First-principles data

r²SCAN+rVV10 predicts that SbSeI in Pnma has a V/N of 32.0 Å³ per atom. Experimentally, it has a volume of 31.15 Å³/atom (diffraction).